Computed values

Crystal & Space group & System & measured & Functional & Remark & Result \\
\hline
D022 VNi$_{3}$ & - & - & volume = 11.31 Å³/atom (diffraction) & LAK & - & volume 11 Å³/atom \\
bixbyite-type dithulium trisulfide & - & on the r2SCAN structure & Tm2S3 (cubic): band gap = 2.43 eV & an optimally tuned hybrid & 4f levels left out & calculated band gap 3.8 eV \\
alpha-arsenic & - & - & C33 = 59.11 GPa (295 K, quoted from Pace et al.), C44 = 22.5 GPa (single crystal, ultrasonic pulse echo), C66 = 50 GPa (single crystal, ultrasonic pulse echo) & BEEF-vdW & it relaxed far from the starting structure & elastic constant C33 6.3 GPa; elastic constant C44 0.7 GPa; elastic constant C66 38.2 GPa \\
cubic BaF2 & Fm-3m & - & a = 6.19 Å & RPBE & - & lattice constant a 6.358 Å \\
cobalt monophosphide (CoP) & Pnma, orthorhombic & - & formation enthalpy = -34 kcal/mol (298 K) & B3LYP & - & formation energy -0.2 eV/atom \\
Ce$_{3}$Pd$_{3}$Bi$_{4}$ & I$\bar{4}$3d, cubic & - & - & revPBE & - & longitudinal speed of sound 3.24 km/s; transverse speed of sound 1.71 km/s; Debye temperature 192 K \\
hexagonal titanium diboride & - & - & bulk modulus = 237 GPa & r2SCAN+D4 & - & bulk modulus 266 GPa \\
CrCl3 & C2/m & - & CrCl3 (rhombohedral low-temperature phase, R-3): saturation moment per atom = 0.75 μB (in a saturating field, 2 K, magnetization) & DFT (PBE) & - & net magnetic moment 0.8 μB/atom \\
CsCl-type ScPt & - & - & formation enthalpy = -209.6 kJ/mol & MACE-MPA-0 (a learned potential that was trained on PBE), at its own relaxed structure and not DFT's & - & formation energy -1.2 eV/atom \\
Sr2PbO4-type dicadmium stannate & - & - & - & HSE06+D3 & - & formation energy -1.4 eV/atom \\
HfGeO4 & I41/a & - & volume = 10.34 Å³/atom (diffraction) & r2SCAN+D3 & - & volume 10 Å³/atom \\
ilmenite (iron titanium trioxide) & - & - & - & PBE0 & - & isotropic shear modulus 66.9 GPa; isotropic Young's modulus 179 GPa; isotropic Poisson's ratio 0.340; elastic constant C11 324 GPa; elastic constant C12 170 GPa; elastic constant C13 118 GPa \\
Cs$_{2}$MgSn$_{3}$Se$_{8}$ & P2$_{1}$2$_{1}$2$_{1}$, orthorhombic & - & volume = 33.29 Å³/atom (293 K, diffraction) & PBE0 & - & volume 37 Å³/atom \\
fcc Ir & Fm-3m & - & C44 = 256 GPa (single crystal, 300 K) & vdW-DF2 & - & elastic constant C33 443 GPa; elastic constant C44 188 GPa; elastic constant C66 188 GPa \\
calcite-type FeBO3 & R-3c & - & volume = 8.95 Å³/atom (diffraction) & r2SCAN+D4 & - & volume 9 Å³/atom \\
aluminium nitride (AlN) & - & - & shear modulus = 131 GPa, Young's modulus = 320 GPa (ceramic), Poisson's ratio = 0.24 (ceramic, 298 K, hot-pressed), C11 = 390 GPa (hexagonal, single crystal, extracted by fitting measured SAW data, surface acoustic wave velocities), C12 = 148.5 GPa (single crystal, ultrasonic pulse-echo), C13 = 100 GPa & revPBE & - & isotropic shear modulus 119 GPa; isotropic Young's modulus 294 GPa; isotropic Poisson's ratio 0.238; elastic constant C11 364 GPa; elastic constant C12 122 GPa; elastic constant C13 93.6 GPa \\
orthorhombic zinc germanium dinitride & - & on the r2SCAN structure & band gap = 3.2 eV (powder, diffuse reflectance at room temperature) & G0W0@r2SCAN & - & calculated least direct gap 3.47 eV \\
rubidium tetrachlorocuprate(II) (Rb$_{2}$CuCl$_{4}$) & Cmce, orthorhombic & - & - & r2SCAN0 & - & isotropic shear modulus 9.09 GPa; isotropic Young's modulus 23.5 GPa; isotropic Poisson's ratio 0.293; elastic constant C11 43.8 GPa; elastic constant C12 11.8 GPa; elastic constant C13 11.8 GPa \\
KAg2SbS3 & P-1 & - & volume = 24.70 Å³/atom (293 K, diffraction) & AM05 & - & volume 25 Å³/atom \\
hcp hafnium metal & P6$_{3}$/mmc, hexagonal & - & volume = 22.38 Å³/atom (diffraction) & SCAN & - & volume 22 Å³/atom \\
vacancy-ordered double perovskite rubidium hexabromostannate(IV) & - & on the r2SCAN+rVV10 structure & - & an optimally tuned hybrid with spin-orbit coupling & - & calculated band gap 3.5 eV \\
Cs2Ba3(P2O7)2 & P212121 & - & volume = 17.60 Å³/atom (296 K, diffraction) & HSEsol & - & volume 17 Å³/atom \\
CuBa$_{2}$TeO$_{6}$ & No. 12 & - & - & r2SCAN+D4 & the highest polar mode's & TO phonon at Γ 703 cm⁻¹ \\
AgNbO3 & Pbcm & - & - & DFT (PBEsol) & - & formation energy -1.9 eV/atom \\
B20 iron monosilicide & - & - & bulk modulus = 168.9 GPa (ultrasonic interferometry with synchrotron X-rays) & rev-vdW-DF2 & - & bulk modulus 220 GPa \\
antifluorite Na2Se & Fm-3m & - & a = 6.809 Å (diffraction) & r2SCAN0 & - & lattice constant a 6.770 Å \\
cubic Laves phase HfCo$_{2}$ & - & - & - & optB86b-vdW & - & spin moment of Hf 0.07 μB; spin moment of Co 0.41 μB \\
Pd2ZrGa & Fm-3m & - & a = 6.375 Å (polycrystal, powder XRD) & r2SCAN meta-GGA & - & lattice constant a 6.413 Å \\
rock salt europium sulphide & - & - & formation enthalpy = -106.7 kcal/mol, or -2.313 eV/atom (298 K) & revPBE & - & formation energy -2.1 eV/atom \\
Na$_{2}$In$_{2}$GeSe$_{6}$ & Cc, monoclinic & - & volume = 28.33 Å³/atom (293 K, diffraction) & B3LYP & - & volume 31 Å³/atom \\
SrBi$_{2}$O$_{6}$ & P$\bar{3}$1m, trigonal & - & volume = 15.77 Å³/atom (diffraction) & BEEF-vdW & - & volume 17 Å³/atom \\
Fe2TiO4 & Imma & - & - & AM05 & in the model cell's axes, which needn't be the real crystal's & elastic constant C11 215 GPa; elastic constant C12 129 GPa; elastic constant C13 138 GPa; elastic constant C33 225 GPa; elastic constant C44 46.8 GPa; elastic constant C66 34.0 GPa \\